compound	symmetry	system	functional	remark	result	experimental value
ordered ZnS0.2Se0.6Te0.2	Imm2, orthorhombic	neutral Va_Zn (site 2 of 5), 30-atom supercell, elemental reference states	r2SCAN	-	formation energy 2.50 eV	-
Tl2SbBi	P4/mmm	S substituting for Bi, 1 in 8	optB88-vdW	-	density of states within about 0.4 eV of the Fermi level 0.518 states/eV per atom	-
MoSeTe	P63mc, hexagonal	two-dimensional crystal, 3-layer stack	PBE	doubtful	electron affinity 5.34 eV	-
ilmenite-type MnCoO3	-	-	r2SCAN	not the ground state	calculated band gap 0.57 eV	-
ordered InGa0.5Al0.5O3	R3, rhombohedral	neutral Va_Al, supercell of 40 atoms	PBEsol	-	mean outward shift of the defect site's first shell of neighbours 0.194 Å; largest shift of a host atom 0.233 Å	-
ordered SnSe0.2Te0.8	R-3m, rhombohedral	(11-20)-oriented surface, film thickness 4.4 Å	r2SCAN	doubtful: it includes the strain energy of another functional's geometry	surface energy 0.18 J/m²	-
Al2AsN	Cm, monoclinic	(010)-oriented surface, film thickness 5.4 Å	r2SCAN	-	ionization potential 4.89 eV	-
PtSn4	Ccce	-	PBE	-	volume 24.7 Å³ per atom	volume 23.39 Å³/atom (diffraction)
YSc5N6	Pmmm, orthorhombic	Ti_Sc (site 2 of 3), 1 of 10 replaced	r2SCAN	-	lattice constant a 3.204 Å; lattice constant b 4.572 Å; lattice constant c 9.659 Å; mean distance from the doped site to its 6 nearest neighbours 2.176 Å; change in volume per atom -1.912 %	-
ordered Hf0.125Ti0.875Si	Pm, monoclinic	Nb_Ti (site 7 of 7), 1 of 14 replaced	r2SCAN	-	lattice constant a 5.029 Å; lattice constant b 3.654 Å; lattice constant c 13.12 Å; mean distance from the doped site to its 7 nearest neighbours 2.648 Å; change in volume per atom 0.217 %	-
orthorhombic palladium monosilicide	-	(001)-oriented surface, film thickness 6.1 Å	PBEsol	-	density of states within about 0.2 eV of the Fermi level 0.455 states/eV per atom	-
corundum vanadium(III) oxide	-	-	PBEsol	-	net magnetic moment 0.44 μB per atom	-
rock-salt strontium telluride	-	neutral Va_Sr, supercell of 32 atoms, under tellurium-rich conditions	r2SCAN	-	formation energy 2.43 eV	-
alpha-tin monoxide	P4/nmm, tetragonal	P_O, 1 of 16 replaced	LDA	doubtful: it includes the strain energy of another functional's geometry	substitution energy 5.57 eV	-
ordered InTe0.5Se0.5	Cm, monoclinic	two-dimensional crystal, 2-layer stack	PET-OMat-S+D3(BJ) (machine-learned potential)	-	cleavage energy 0.31 J/m²	-
LaY3Se4	Pm-3m, cubic	Sr_La, doped with 25% strontium	revTPSS	-	density of states within about 0.4 eV of the Fermi level 0.508 states/eV per atom	-